Simulation summary

Within PET-OMat-S (machine-learned potential), TiPt8 [I4/mmm] (-1% uniaxial strain along [001]) is found to have a volume of 15.4 Å³ per atom. Experimentally, unstrained TiPt8 (I4/mmm) has a volume of 14.96 Å³/atom (diffraction). AlCo4Mn3 [Fmmm] was studied in r²SCAN, where its volume equals 11.4 Å³ per atom. Within PET-MAD-S 1.6 (machine-learned potential), Cu2GeMgSe4 [I-42m] is found to have a volume of 22.7 Å³ per atom. FePbZr [Ima2] was studied in PBEsol, where its volume equals 18.5 Å³ per atom. Within PET-OMat-S (machine-learned potential), CoSiTa [Pnma] is found to have a volume of 13.3 Å³ per atom. InCuAl2O4 [P-6m2] (-0.75% uniaxial strain along [11-20]) was studied in r²SCAN, where its volume equals 10.8 Å³ per atom. Within PET-OMAD-S (machine-learned potential), O2Pb2Se2Zr [I4/mmm] is found to have a volume of 20.0 Å³ per atom. Within r2SCAN+SOC, FeIr2Mo [P4/mmm] (under uniaxial strain of +1.2% in the [001] direction) is found to have a volume of 13.6 Å³ per atom.